Computed values

HSE06 gives a neutral Li vacancy (site 5 of 5) in Li8TeSe3O16 [P2] (28-atom cell) (remark: doubtful: the cell, or its vacuum, may be too small for this result) a calculated widest band gap in the vicinity of the Fermi level of 2.795 eV, a calculated electronic gap between occupied and empty levels of 2.795 eV and a maximum site-projected spin moment of 0.444 μ_B.
r2SCAN+SOC predicts that Hf₃B₂Bi [P6₃/mmc, hexagonal] (remark: doubtful) has a density of states within about 0.4 eV of the Fermi energy of 0.366 states/eV per atom.
MACE-MPA-0 (machine-learned potential) predicts that a substitutional platinum impurity at the aluminum site in CsCl-type nickel monoaluminide (1 in 16) has a substitutional energy of 0.4 eV.
GGA-PBEsol predicts that Mg₂Pd₃Sb [P3̄m1, trigonal] has an elastic modulus C33 of 203.3 GPa, an elastic modulus C44 of 30.21 GPa, a Poisson's ratio (Voigt–Reuss–Hill average) of 0.360, a vL (polycrystal) of 4.444 km/s, a speed of sound (shear waves, polycrystal) of 2.075 km/s and a Debye temperature ΘD from the average sound velocity of 274.1 K.
When ZrIn2 (I41/amd) is measured, the formation enthalpy is -114.6 kJ/mol (298 K, drop solution calorimetry in liquid aluminium). r²SCAN predicts that ZrIn₂ [I4₁/amd, tetragonal] has an E_f of -0.4 eV atom⁻¹.
GGA-PBEsol predicts that a substitutional silver impurity at the copper site in 2H delafossite YCuO₂ (1 in 8) has a substitutional energy of 0.5 eV.
GGA-PBEsol gives a (112̄0)-oriented HfTiNbN₃ surface [P3m1, trigonal] (4.6 Å film) a density of states within about 0.2 eV of the Fermi energy of 0.598 states/eV per atom.
r²SCAN gives ordered Ba₁.₅Sr₀.₅SH₂ [Cm, monoclinic] an E_f of -1.3 eV atom⁻¹.
GGA-PBEsol gives MgPtCuIn [F4̄3m, cubic] a density of states within about 0.2 eV of the Fermi energy of 0.293 states/eV per atom, an average vF of 11.30 10⁵ m/s, a GH of 29.63 GPa, a Hill Young's modulus EH of 82.28 GPa, an elastic modulus C11 of 131.4 GPa and an elastic modulus C12 of 118.9 GPa.
HISS predicts that a (100)-oriented Cs₃AuGe₄ surface [Pmmn, orthorhombic] (10.7 Å film) has an electron affinity (EA) of 2.1 eV.
LDA gives the (311) surface of L12 MnPt3 [Pm-3m] (3.5 Å film) a magnetic moment per atom of 1.1 μB per atom.
PET-OMAD-S (machine-learned potential) predicts that a (100)-oriented V₅Mo₇ surface [C2/m, monoclinic] (19.4 Å film) has a surface energy of 2.9 J/m2.
LDA gives a (010)-oriented Sc₂CoSi₂ surface [C2/m, monoclinic] (5.9 Å film) (remark: doubtful: it includes the strain energy of another functional's geometry) a surface energy of 2.4 J/m2.
HSE06 gives P substituting for Se (next to 1 Mn and 2 Pt) in a sheet of MnPt2Se6 (1 in 18) a calculated widest band gap in the vicinity of the Fermi level of 0.799 eV, a calculated electronic gap between occupied and empty levels of 0.799 eV, a net magnetic moment of the simulation cell (spin only) of 10 μ_B and a maximum site-projected spin moment of 3.787 μ_B.
r2SCAN+SOC gives a (112̄0)-oriented Y₂InP surface [R3̄m, rhombohedral] (5.8 Å film) an electron work function of 3.2 eV.
GGA-PBEsol predicts that NiAgAl₃ [R3m, rhombohedral] has a mean atomic volume of 15 Å^3/atom.
AM05 gives neutral aluminum on the copper site in RuCu₃Al₈ [Pm3̄m, cubic] (24-atom cell) a density of states within about 0.4 eV of the Fermi energy of 0.390 states/eV per atom.
HSE06+D3(BJ) predicts that a substitutional iodine impurity at the selenium site (site 5 of 6) in ordered Ga₀.₈₇₅Al₀.₁₂₅Te₀.₂₅Se₀.₇₅ [P3m1, trigonal] (1 in 18) has a calculated electronic gap between occupied and empty levels of 0.000 eV.
GGA-PBEsol predicts that Al₃GaSe₃S₂ [Cm, monoclinic] (remark: doubtful: the cell and its end members may not have kept one structure) has an energy of mixing ΔE_mix (reference states: Al₄Se₃S₂ and Ga₄Se₃S₂, both in space group C2/m) of -14.01 meV per atom.
LDA gives a (001)-oriented Al₅Se₈ surface [F4̄3m, cubic] (15.6 Å film) a density of states within about 0.2 eV of the Fermi energy of 0.324 states/eV per atom.
LDA gives a (101)-oriented Ca₄La₂As₃O₂ surface [I4/mmm, tetragonal] (4.4 Å film) a density of states within about 0.2 eV of the Fermi energy of 0.722 states/eV per atom.
LDA predicts that ordered Si₀.₅Ge₀.₅S [Cm, monoclinic] (remark: doubtful: it includes the strain energy of another functional's geometry) has an energy of mixing ΔE_mix (reference states: SiS and GeS, both in space group Cmc21) of 11.75 meV per atom.
GGA-PBEsol predicts that a substitutional cadmium impurity at the magnesium site in MgRh₃B [C2, monoclinic] (1 in 6) has a substitutional energy of 0.9 eV.
r²SCAN predicts that a (110)-oriented TiTaNbRh surface [F4̄3m, cubic] (4.5 Å film) has a surface energy of 2.2 J/m2.
Stillinger-Weber (force field) predicts that ordered Cd₀.₂₅Hg₀.₇₅Se₀.₅Te₀.₅ [R3m, rhombohedral] has a mean atomic volume of 31 Å^3/atom.
OFR2 gives a substitutional cadmium impurity at the aluminum site (site 3 of 3) in NbIr₄Al₅ [P4/mmm, tetragonal] (1 in 20) a density of states within about 0.4 eV of the Fermi energy of 0.256 states/eV per atom.
LDA gives ordered Hf₁.₅Zr₁.₅Co₂Si₃ [Amm2, orthorhombic] a density of states within about 0.4 eV of the Fermi energy of 0.754 states/eV per atom.
WC gives a (001)-oriented MnP-type rhodium germanide surface (12.9 Å film) (remark: doubtful: it includes the strain energy of another functional's geometry) a surface energy of 1.7 J/m2.
PET-MAD-S 1.6 (machine-learned potential) gives a neutral Ta vacancy (site 2 of 4) in Ta8Nb2C5 [P-1] (30-atom cell, from the pure elements) a formation energy of 4.9 eV.
HSE06 gives the (110) surface of Sc4Pd5Ag [P4/mmm] (9.3 Å film) (remark: doubtful: it includes the strain energy of another functional's geometry) a surface energy of 1.2 J/m2.
SevenNet-l3i5 (machine-learned potential) predicts that CaMgTi₄O₈ [Amm2, orthorhombic] has a speed of sound (shear waves, polycrystal) of 4.112 km/s and a Debye temperature ΘD from the average sound velocity of 626.5 K.
vdW-DF-C09 gives a (101)-oriented CaTaIr surface [P4/nmm, tetragonal] (7.5 Å film) a density of states within about 0.2 eV of the Fermi energy of 0.881 states/eV per atom.